Simulation summary

monoclinic Co3RuSi8 (C2/m) by revTPSS → near-Fermi-level density of states (DOS, window half-width ≈ 0.4 eV) 0.395 states/eV per atom
rhombohedral TiKSe2 (R3m), -3% equibiaxial strain in (0001) by r2SCAN → net magnetization 0.24 Bohr magnetons per atom
orthorhombic Ga2InYN4 (Pmmm), at 15 GPa by PW91 (remark: doubtful) → near-Fermi-level density of states (DOS, window half-width ≈ 0.2 eV) 0.096 states/eV per atom
orthorhombic Zr2YNaO6 (Amm2), starting from the Amm2 structure by MACE-MPA-0 (machine-learned potential) → formation energy per atom -3.19 eV atom⁻¹
orthorhombic InSc2N3 (Immm) by SevenNet-0+D3(BJ) (machine-learned potential) → compression modulus 190 GPa
cubic TiSrO3, starting symmetry: Pmmm by SevenNet-l3i5 (machine-learned potential) → average volume per atom 12.3 Å³/atom; vs experimental value: volume = 11.91 Å³/atom (diffraction)
tetragonal ordered Ga0.75Al0.25P (P-4m2) by PBE → mass density 3.583 g cm⁻³, average nearest-neighbour interatomic distance 2.382 Å, a 3.896 Å, c 10.99 Å, average distance from the P site to its 4 nearest neighbors 2.384 Å
orthorhombic NbTi2Ge6 (C222) by PBE → near-Fermi-level density of states (DOS, window half-width ≈ 0.2 eV) 0.352 states/eV per atom